Calculated properties

Compound & Space group & Case & experimental value & Method & Result \\
\hline
tetragonal V$_{2}$KS$_{2}$O & P4/mmm, #123 & (001) biaxial strain, ε = -0.8% & - & PBEsol & cell parameter a 3.835 Å; lattice parameter c 6.925 Å; mass density 3.604 g/cm^3; avg. NN distance r$_{NN}$ 2.337 Å; minimum first-shell coordination distance d$_{min}$ of K 3.304 Å; maximum distance from K to its first-shell neighbors 3.958 Å \\
famatinite (Cu$_{3}$SbS$_{4}$) & - & +1% uniaxial strain parallel to [001] & unstrained Cu3SbS4 (famatinite, I-42m): density = 4.687 g/cm³ (299 K, X-ray density); unstrained Cu3SbS4 (tetragonal famatinite, I-42m): a = 5.384, c = 10.762 Å (ceramic, 300 K, powder XRD) & r²SCAN & cell parameter a 5.349 Å; lattice parameter c 10.85 Å; mass density 4.713 g/cm^3; avg. NN distance r$_{NN}$ 2.309 Å; minimum first-shell coordination distance d$_{min}$ of Sb 2.440 Å; maximum distance from Sb to its first-shell neighbors 2.440 Å \\
orthorhombic Al$_{5}$NiPt$_{2}$Co$_{2}$ & Amm2, #38 & +2.4% uniaxial strain parallel to [010] & - & PBEsol & cell parameter a 2.833 Å; b 4.252 Å; lattice parameter c 21.13 Å; mass density 9.156 g/cm^3; avg. NN distance r$_{NN}$ 2.466 Å; minimum first-shell coordination distance d$_{min}$ of Pt 2.558 Å \\
monoclinic Ru$_{5}$Rh$_{3}$ & P2/m, #10 & at a pressure of 4 GPa & - & r²SCAN & cell parameter a 4.636 Å; b 2.666 Å; lattice parameter c 8.860 Å; mass density 12.54 g/cm^3; avg. NN distance r$_{NN}$ 2.659 Å; minimum first-shell coordination distance d$_{min}$ of Ru 2.652 Å \\
rhombohedral Pd$_{4}$BaO$_{8}$ & R$\bar{3}$m, #166 & - & - & r²SCAN & cell parameter a 6.211 Å; lattice parameter c 18.74 Å; mass density 5.499 g/cm^3; avg. NN distance r$_{NN}$ 2.095 Å \\
EuSrTi2O6 & I-42m & +1.5% biaxial strain in the (001) plane & - & PBEsol & cell parameter a 5.538 Å; lattice parameter c 7.763 Å; mass density 6.016 g/cm^3; avg. NN distance r$_{NN}$ 2.081 Å; minimum first-shell coordination distance d$_{min}$ of Eu 2.533 Å; maximum distance from Eu to its first-shell neighbors 2.991 Å \\
monoclinic Ca$_{2}$Si$_{3}$O$_{8}$ & C2/m, #12 & (001) biaxial strain, ε = -1% & - & HSE06 & cell parameter a 10.90 Å; b 5.524 Å; lattice parameter c 4.691 Å; mass density 3.639 g/cm^3; avg. NN distance r$_{NN}$ 1.833 Å; minimum first-shell coordination distance d$_{min}$ of Ca 2.223 Å \\
monoclinic C$_{7}$H$_{8}$N$_{4}$Te & P2$_{1}$, #4 & (010) biaxial strain, ε = -1% & - & HSE06+D3 & cell parameter a 4.492 Å; b 5.737 Å; lattice parameter c 17.29 Å; mass density 2.057 g/cm^3; avg. NN distance r$_{NN}$ 1.207 Å; minimum first-shell coordination distance d$_{min}$ of C 1.080 Å \\